Simulation summary

| Formula | Symmetry | System | Functional | Remark | Result | experiment |
|---|---|---|---|---|---|---|
| RhHo | #221 | - | r2SCAN0 | - | volume 19.2 Å³ per atom | volume 19.44 Å³/atom (diffraction) |
| TiBr2 | P-3m1 | - | r2SCAN+U+rVV10 | - | lattice constant a 3.894 Å; lattice constant c 6.214 Å | a = 3.629, c = 6.492 Å (CdI2 type) |
| euclase (BeAlSiO$_5$H) | - | - | r2SCANh | - | isotropic shear modulus 103 GPa; isotropic Young's modulus 254 GPa; isotropic Poisson's ratio 0.237; elastic constant C11 302 GPa; elastic constant C12 88.0 GPa; elastic constant C13 106 GPa | - |
| Pb$_2$RbCl$_5$ | #14 | - | BLYP | - | formation energy -1.48 eV per atom | - |
| cubic perovskite caesium calcium chloride | #221 | - | rVV10 | - | lattice constant a 5.381 Å | a = 5.399 Å (cubic perovskite, 260 K, neutron powder diffraction) |
| Pb$_3$B$_3$O$_{10}$N | #62 | - | rVV10 | - | formation energy -1.72 eV per atom | - |
| gadolinium orthoaluminate perovskite | - | - | HSEsol | - | isotropic shear modulus 127 GPa; isotropic Young's modulus 318 GPa; isotropic Poisson's ratio 0.250; elastic constant C11 312 GPa; elastic constant C12 130 GPa; elastic constant C13 132 GPa | shear modulus 120 GPa (perovskite, isotropic aggregate) |
| CaMgSi | Pnma | - | r2SCAN+rVV10 | - | volume 22.6 Å³ per atom | volume 22.93 Å³/atom (296 K, diffraction) |
| neodymium sesquitelluride | #62 | at the r2SCAN+rVV10 geometry | B3LYP | 4f levels left out | theoretical band gap 0.89 eV | Nd2Te3 (phase not stated): band gap 0.8 eV |
| VCuRb$_2$S$_4$ | #70 | - | PBE+D3 | - | volume 25.7 Å³ per atom | volume 26.55 Å³/atom (293 K, diffraction) |
| chalcopyrite copper aluminum sulfide | #122 | - | B3LYP | - | theoretical band gap 3.36 eV | band gap 3.45 eV |
| clathrate-I Au$_3$Ba$_4$Ge$_{20}$ | - | - | SCAN | - | volume 23.2 Å³ per atom | volume 23.32 Å³/atom (diffraction) |
| L12 Al$_3$Li | - | - | HSEsol | - | elastic constant C33 151 GPa; elastic constant C44 41.4 GPa; elastic constant C66 41.4 GPa | - |
| YCd$_4$O$_{10}$B$_3$ | #8 | - | vdW-DF3-opt2 | - | lattice constant a 7.932 Å; lattice constant b 15.747 Å; lattice constant c 3.492 Å; cell angle β 99.74 degrees | - |
| ilmenite (ferrous titanate) | - | - | r2SCAN | - | lattice constant a 5.087 Å; lattice constant c 13.762 Å | a = 5.093, c = 14.055 Å (ilmenite) |
| gold monoselenide | #12 | - | B3LYP | it relaxed far from the starting structure | lattice constant a 20.088 Å; lattice constant b 3.746 Å; lattice constant c 6.565 Å; cell angle β 95.35 degrees | a = 8.363 Å (powder X-ray diffraction, on the paper's own axes) |